Simulation summary

crystal & space group & case & theory & remark & result & measured \\
\hline
ordered Cd₀.₃₇₅Hg₀.₁₂₅Zn₀.₅Se & R3m, no. 160 & at a pressure of 4.5 GPa & r2SCAN meta-GGA & - & lattice constant a 4.061 Å; lattice constant c 81.03 Å; density 6.160 g/cm³; mean distance to the nearest neighbour 2.461 Å; shortest distance from Cd to its first shell of neighbours 2.567 Å; longest distance from Cd to its first shell of neighbours 2.586 Å & - \\
TaVCo₂ & P2₁/m, no. 11 & at a pressure of 12 GPa & r2SCAN meta-GGA & - & lattice constant a 4.882 Å; lattice constant b 4.167 Å; lattice constant c 5.263 Å; density 11.92 g/cm³; mean distance to the nearest neighbour 2.387 Å; shortest distance from Ta to its first shell of neighbours 2.452 Å & - \\
CsCl-type RhIn & - & uniaxially strained by +1% along [111] & r2SCAN meta-GGA & - & lattice constant a 3.214 Å; density 10.89 g/cm³; mean distance to the nearest neighbour 2.775 Å; shortest distance from Rh to its first shell of neighbours 2.775 Å; longest distance from Rh to its first shell of neighbours 2.807 Å; mean transverse strain -0.293 % & unstrained RhIn (CsCl type (B2), Pm-3m): a = 3.2 Å \\
Ti₄InN₂S & P6̄m2, no. 187 & biaxially strained by -2.4% in the (112̄0) plane & r2SCAN meta-GGA & - & lattice constant a 3.090 Å; lattice constant c 12.18 Å; density 5.923 g/cm³; mean distance to the nearest neighbour 2.214 Å; shortest distance from Ti to its first shell of neighbours 2.041 Å; longest distance from Ti to its first shell of neighbours 2.130 Å & - \\
Sr₃Ag₂Zn₂Sb₄ & P3̄m1, no. 164 & - & r2SCAN meta-GGA & - & lattice constant a 4.689 Å; lattice constant c 16.32 Å; density 5.860 g/cm³; mean distance to the nearest neighbour 2.921 Å; shortest distance from Sr to its first shell of neighbours 3.383 Å; longest distance from Sr to its first shell of neighbours 3.820 Å & - \\
NbWS₄ & Cm, no. 8 & - & r2SCAN+rVV10 & - & lattice constant a 12.29 Å; lattice constant b 3.260 Å; lattice constant c 5.660 Å; density 6.002 g/cm³; mean distance to the nearest neighbour 2.420 Å; β of the conventional cell 98.92 ° & - \\
YFeIrSi₂ & I4̄m2, no. 119 & biaxially strained by +2% in the (001) plane & r2SCAN meta-GGA & - & lattice constant a 4.099 Å; lattice constant c 9.556 Å; density 8.130 g/cm³; mean distance to the nearest neighbour 2.508 Å; shortest distance from Y to its first shell of neighbours 3.148 Å; longest distance from Y to its first shell of neighbours 3.154 Å & - \\
ordered AgAl₀.₅Ga₀.₅Te₂ & I4̄, no. 82 & - & r2SCAN meta-GGA & - & lattice constant a 6.364 Å; lattice constant c 12.12 Å; density 5.570 g/cm³; mean distance to the nearest neighbour 2.674 Å & - \\
YTaO₄ (yttrium orthotantalate) & P4̄m2, no. 115 & at a pressure of 2.5 GPa & r2SCAN meta-GGA & - & lattice constant a 3.557 Å; lattice constant c 5.349 Å; density 8.191 g/cm³; mean distance to the nearest neighbour 2.098 Å; shortest distance from O to its first shell of neighbours 2.021 Å; longest distance from O to its first shell of neighbours 2.558 Å & YTaO4 (phase not stated) at ambient pressure: density 7.5 g/cm³ (Nb-activated phosphor) \\
ordered Mg₀.₅Zn₀.₅S₀.₅Se₀.₅ & Pm, no. 6 & biaxially strained by +1.6% in the (001) plane & DFT (PBEsol) & - & lattice constant a 5.756 Å; lattice constant b 4.044 Å; lattice constant c 7.874 Å; density 3.637 g/cm³; mean distance to the nearest neighbour 2.406 Å; shortest distance from Mg to its first shell of neighbours 2.442 Å & - \\
AgAlGeS4 & I-4 & - & DFT (PBEsol) & - & lattice constant a 5.594 Å; lattice constant c 9.812 Å; density 3.631 g/cm³; mean distance to the nearest neighbour 2.281 Å; shortest distance from S to its first shell of neighbours 2.240 Å; longest distance from S to its first shell of neighbours 2.493 Å & - \\
SO₂ (sulfurous anhydride) & Aea2, no. 41 & at a pressure of 3 GPa & HSE06+D3 & - & lattice constant a 5.717 Å; lattice constant b 5.593 Å; lattice constant c 5.730 Å; density 2.322 g/cm³; mean distance to the nearest neighbour 1.423 Å; shortest distance from S to its first shell of neighbours 1.423 Å & SO2 (Aea2): a = 6.07, b = 5.94, c = 6.14 Å (143 K, diffraction, on the paper's own axes); SO2 (phase not stated) at ambient pressure: density 1.928 g/cm³ (82 K) \\
MnFePtCo & Imm2, no. 44 & uniaxially strained by -2.4% along [100] & DFT (PBEsol) & - & lattice constant a 3.498 Å; lattice constant b 3.670 Å; lattice constant c 7.337 Å; density 12.86 g/cm³; mean distance to the nearest neighbour 2.512 Å; shortest distance from Co to its first shell of neighbours 2.490 Å & - \\
Cs₄CrGeBr₁₂ & R3̄m, no. 166 & uniaxially strained by -1.5% along [0001] & DFT (PBEsol) & - & lattice constant a 7.503 Å; lattice constant c 36.12 Å; density 4.568 g/cm³; mean distance to the nearest neighbour 2.744 Å; shortest distance from Cr to its first shell of neighbours 2.454 Å; longest distance from Cr to its first shell of neighbours 2.454 Å & - \\
Ti₂Pd₃NiGe₃ & Amm2, no. 38 & - & r2SCAN meta-GGA & - & lattice constant a 3.707 Å; lattice constant b 11.29 Å; lattice constant c 6.513 Å; density 8.428 g/cm³; mean distance to the nearest neighbour 2.534 Å; shortest distance from Ni to its first shell of neighbours 2.486 Å & - \\
CaCrCoC₂ & I4̄m2, no. 119 & magnetic configuration: parallel & DFT (PBEsol) & - & lattice constant a 3.487 Å; lattice constant c 9.830 Å; density 4.862 g/cm³; mean distance to the nearest neighbour 2.130 Å & - \\
Pb₂SiGe₂ & Cm, no. 8 & uniaxially strained by -2% along [100] & r2SCAN meta-GGA & - & lattice constant a 22.21 Å; lattice constant b 4.249 Å; lattice constant c 6.242 Å; density 6.861 g/cm³; mean distance to the nearest neighbour 2.530 Å; shortest distance from Ge to its first shell of neighbours 2.380 Å & - \\
IrCo₅Ni & I4mm, no. 107 & - & DFT (PBEsol) & - & lattice constant a 2.537 Å; lattice constant c 24.02 Å; density 11.72 g/cm³; mean distance to the nearest neighbour 2.453 Å & - \\
BiNO₂F₆ & Cmmm, no. 65 & - & HSE06+D3 & doubtful: two programs disagree under rev-vdW-DF2 & lattice constant a 7.336 Å & - \\
ordered InAs₀.₂Sb₀.₈ & R3m, no. 160 & biaxially strained by +3% in the (0001) plane & r2SCAN meta-GGA & - & lattice constant a 4.715 Å; lattice constant c 55.08 Å; density 5.338 g/cm³; mean distance to the nearest neighbour 2.802 Å; shortest distance from Sb to its first shell of neighbours 2.839 Å; longest distance from Sb to its first shell of neighbours 2.870 Å & - \\
ordered HgSe₀.₈Te₀.₂ & P3m1, no. 156 & uniaxially strained by -1.5% along [0001] & r2SCAN meta-GGA & - & lattice constant a 4.455 Å; lattice constant c 35.74 Å; density 7.819 g/cm³; mean distance to the nearest neighbour 2.691 Å; shortest distance from Te to its first shell of neighbours 2.789 Å; longest distance from Te to its first shell of neighbours 2.847 Å & - \\
Cs2NiRhS4 & P2/c & -1% uniaxial strain along [010] & r2SCAN meta-GGA & - & lattice constant a 7.752 Å; lattice constant b 7.371 Å; lattice constant c 6.417 Å; density 5.209 g/cm³; mean distance to the nearest neighbour 2.627 Å; shortest distance from Cs to its first shell of neighbours 3.326 Å & - \\
Mo15Co & Pm-3m & - & DFT (PBEsol) & - & lattice constant a 6.225 Å; density 10.31 g/cm³; mean distance to the nearest neighbour 2.695 Å; shortest distance from Co to its first shell of neighbours 2.697 Å; longest distance from Co to its first shell of neighbours 2.697 Å & - \\
C₁₄H₈Se₂ & P2₁/c, no. 14 & - & HSE06+D3 & - & lattice constant a 11.91 Å; lattice constant b 6.062 Å; lattice constant c 8.360 Å; density 1.940 g/cm³; mean distance to the nearest neighbour 1.225 Å; β of the conventional cell 108.6 ° & a = 12.037, b = 6.025, c = 8.42 Å (on the paper's own axes) \\
Mn₄Fe₈CoNi & C2, no. 5 & - & DFT (PBEsol) & doubtful & lattice constant a 4.238 Å; lattice constant b 17.09 Å; lattice constant c 4.237 Å; density 9.044 g/cm³; mean distance to the nearest neighbour 2.421 Å; β of the conventional cell 110.2 ° & - \\
Ca₃NiMnO₆ & R3̄c, no. 167 & - & r2SCAN meta-GGA & not the ground state & lattice constant a 9.124 Å; lattice constant c 10.51 Å; density 4.338 g/cm³; mean distance to the nearest neighbour 2.045 Å & a = 9.096, c = 10.567 Å (K4CdCl6 type) \\
GeSiO4 & Fdd2 & +1.5% uniaxial strain along [001] & r2SCAN meta-GGA & - & lattice constant a 4.830 Å; lattice constant b 9.708 Å; lattice constant c 15.39 Å; density 3.031 g/cm³; mean distance to the nearest neighbour 1.630 Å; shortest distance from Si to its first shell of neighbours 1.602 Å & - \\
PbSbSe2I & C2/m & at 6 GPa & HSE06 hybrid DFT & - & lattice constant a 13.81 Å; lattice constant b 4.021 Å; lattice constant c 10.26 Å; density 7.152 g/cm³; mean distance to the nearest neighbour 2.802 Å; shortest distance from I to its first shell of neighbours 3.100 Å & - \\
ordered Mg₆ZnIn₁.₅Ga₀.₅ & P6̄, no. 174 & - & r2SCAN meta-GGA & - & lattice constant a 8.033 Å; lattice constant c 6.742 Å; density 3.687 g/cm³; mean distance to the nearest neighbour 2.872 Å; shortest distance from In to its first shell of neighbours 2.917 Å; longest distance from In to its first shell of neighbours 3.371 Å & - \\
Sr₂BiSbO₆ & R3̄, no. 148 & at a pressure of 8 GPa & HSE06 hybrid DFT & - & lattice constant a 5.910 Å; lattice constant c 13.89 Å; density 7.134 g/cm³; mean distance to the nearest neighbour 2.098 Å; shortest distance from Sb to its first shell of neighbours 1.971 Å; longest distance from Sb to its first shell of neighbours 1.971 Å & - \\
BaIr₂Tl₅ & Immm, no. 71 & at a pressure of 4.5 GPa & r2SCAN meta-GGA & - & lattice constant a 4.318 Å; lattice constant b 7.939 Å; lattice constant c 11.41 Å; density 13.11 g/cm³; mean distance to the nearest neighbour 2.780 Å; shortest distance from Ir to its first shell of neighbours 2.615 Å & - \\
Nb3Sb & Pm-3n & - & r2SCAN meta-GGA & - & lattice constant a 5.279 Å; density 9.040 g/cm³; mean distance to the nearest neighbour 2.717 Å & a = 5.263 Å (β-W), density 9.126 g/cm³ (β-W) \\